Calculated properties

| Formula | Symmetry | System | Theory | Result | experiment |
|---|---|---|---|---|---|
| AlCu intermetallic | #166 | - | GGA-PBEsol | lattice parameter a 2.749 angstrom; c-axis length 12.21 angstrom; density 5.641 g cm⁻³; mean distance to the closest neighbouring atom 2.581 angstrom; distance from aluminum to the closest atom in its first coordination shell 2.581 angstrom; distance from aluminum to the furthest atom in its first coordination sphere 2.749 angstrom | AlCu (body-centered orthorhombic): density 5.13 g/cm³ |
| Ni2GeSi | #25 | - | GGA-PBE | lattice parameter a 3.205 angstrom; b 3.266 angstrom; c-axis length 4.802 angstrom; density 7.206 g cm⁻³; mean distance to the closest neighbouring atom 2.368 angstrom; distance from silicon to the closest atom in its first coordination shell 2.337 angstrom | - |
| tungsten titanium silicide WTiSi2 | #26 | (001)-plane biaxial strain: +2% | GGA-PBEsol | lattice parameter a 4.003 angstrom; b 4.912 angstrom; c-axis length 5.880 angstrom; density 8.269 g cm⁻³; mean distance to the closest neighbouring atom 2.530 angstrom; distance from titanium to the closest atom in its first coordination shell 2.540 angstrom | - |
| strontium palladium oxide Sr2PdO3 | #71 | (100)-plane biaxial strain: +1.5% | GGA-PBE | lattice parameter a 3.553 angstrom; b 4.093 angstrom; c-axis length 13.08 angstrom; density 5.755 g cm⁻³; mean distance to the closest neighbouring atom 2.222 angstrom; distance from oxygen to the closest atom in its first coordination shell 2.047 angstrom | Sr2PdO3 (Immm): a = 3.539, b = 3.985, c = 12.847 Å (diffraction, on the paper's own axes); unstrained Sr2PdO3 (Immm): density 6.06 g/cm³ (X-ray density, X-ray powder diffraction) |